DFT results

We ran vdW-DF3-opt2 on a nanosheet of HgPF6Br [P1] (1 monolayer) (remark: doubtful: it includes the strain energy of another functional's geometry) and found that its heat of formation is -2.04 eV per atom.
When the Cr_Hf defect (site 1 of 2) in Hf4CaS8 [R-3m] (1 of 8 replaced) is calculated with MACE-MPA-0 (machine-learned potential), the energy of substitution is 2.30 eV.
We ran r2SCAN on the Nb_Sn defect in stannite-type SnHgCu2Se4 (1 of 4 replaced) (remark: doubtful: the moment doesn't fit the electron count, so bands are partly filled on this k-mesh) and found that its theoretical highest occupied to lowest unoccupied eigenvalue gap is 0.000 eV.
We ran HSE06+D3 on a sheet of ZrP2O6F2 [P-3m1] (3 layers) and found that its electron affinity is 3.12 eV.
We ran r2SCAN on the neutral As_In defect (site 1 of 4) in In6NP4As [R3] (24-atom cell, μi = μi(pure element)) and found that its defect formation energy is 2.03 eV.
When 2H β-GaSe is calculated with RS-DDH, the theoretical widest gap in the density of states around EF is 1.983 eV and the theoretical highest occupied to lowest unoccupied eigenvalue gap is 1.983 eV. In the lab, it shows a band gap of 2.0 eV.
We ran vdW-DF2 on ordered SrPb2I2.5Br3.5 [Pm] (remark: doubtful: it includes the strain energy of another functional's geometry) and found that its ΔH_mix relative to SrPb2Br6 (R-3m) and SrPb2I6 (R-3m) is 7.625 meV per atom.
When a nanosheet of CaS2O6 is calculated with HSE06, the theoretical widest gap in the density of states around EF is 7.411 eV and the theoretical highest occupied to lowest unoccupied eigenvalue gap is 7.411 eV.
When ordered Ta0.5Nb0.5W3 [P4/mmm] is calculated with optB88-vdW, the density of states N(E) averaged over approximately EF ± 0.4 eV is 0.420 states/eV per atom.
We ran HSE06 on Sc2Pd2Sn [R-3m] (remark: doubtful: it includes the strain energy of another functional's geometry) and found that its heat of formation is -1.00 eV per atom.
We ran r2SCAN on a HgCd2S3(100) slab [Cmc2_1] (18.6 Å thick) and found that its ionization potential (IP) is 6.02 eV.
We ran PBEsol on UPd2Ge2 [I4/mmm] (remark: not the ground state) and found that its atomic volume is 17.5 Å³/atom.
We ran SCAN+rVV10 on the Ir_Ta defect in Ta2O5 [Cmmm] (1 of 8 replaced) (remark: doubtful: it includes the strain energy of another functional's geometry) and found that its energy of substitution is 9.17 eV.
We ran r2SCAN+SOC on an Au2Nb(10-10) slab [P6/mmm] (8.0 Å thick) and found that its density of states N(E) averaged over approximately EF ± 0.2 eV is 0.846 states/eV per atom.
We ran OFR2 on the C_B defect in NiFeB [Pnma] (1 of 8 replaced) and found that its density of states N(E) averaged over approximately EF ± 0.4 eV is 0.550 states/eV per atom, its near-EF spin polarization is -45.43 %, its net spin magnetic moment per cell is 20.42 Bohr magnetons and its maximum atom-resolved spin moment is 2.427 Bohr magnetons.
When a GaInYN3(001) slab [P2_1] (10.6 Å thick) is calculated with r2SCAN, the electron affinity is 2.18 eV.